Measurements on CuGaO2 (rhombohedral delafossite, R-3m) find a highest zone-centre phonon of 729 cm⁻¹ (Raman spectroscopy). Calculations on 2H-CuGaO2 with DFT (r2SCAN) (remark: without LO-TO splitting) yield a maximum zone-center phonon frequency (no LO-TO splitting) of 770 cm^-1.
When unstrained MgGeO3 (R-3) is measured, the highest zone-centre phonon is 719 cm⁻¹ (powder, 293 K, Raman spectroscopy). Calculations on post-perovskite MgGeO3 (space group Cmcm, no. 63) (-0.5% biaxial strain parallel to (100)) with DFT (r2SCAN) (remark: without LO-TO splitting) yield a maximum zone-center phonon frequency (no LO-TO splitting) of 766 cm^-1.
Calculations on Al2 Ga1 P3 (space group R3, no. 146) with PET-OMat-S (machine-learned potential) (remark: without LO-TO splitting) yield a maximum zone-center phonon frequency (no LO-TO splitting) of 426 cm^-1.
Calculations on Be1 Cd1 O2 (space group I-42d, no. 122) (external pressure of 6 GPa) with DFT (PBEsol) (remark: without LO-TO splitting) yield a maximum zone-center phonon frequency (no LO-TO splitting) of 747 cm^-1.
Calculations on Au4 Pt1 (space group I4/m, no. 87) (+0.75% biaxial strain parallel to (100)) with PET-OMAD-S (machine-learned potential) (remark: without LO-TO splitting) yield a maximum zone-center phonon frequency (no LO-TO splitting) of 142 cm^-1.
With hybrid DFT (HSE06), we obtain for Cu1 Ru1 (space group Pmma, no. 51) (remark: without LO-TO splitting) a maximum zone-center phonon frequency (no LO-TO splitting) of 261 cm^-1.
With DFT (r2SCAN), we obtain for ordered CaAuAs0.25P0.75 (space group Imm2, no. 44) (remark: without LO-TO splitting) a maximum zone-center phonon frequency (no LO-TO splitting) of 313 cm^-1.
Calculations on Ge1 Ta1 Ti2 (space group Fm-3m, no. 225) with MACE-MPA-0 (machine-learned potential) (remark: without LO-TO splitting) yield a maximum zone-center phonon frequency (no LO-TO splitting) of 266 cm^-1.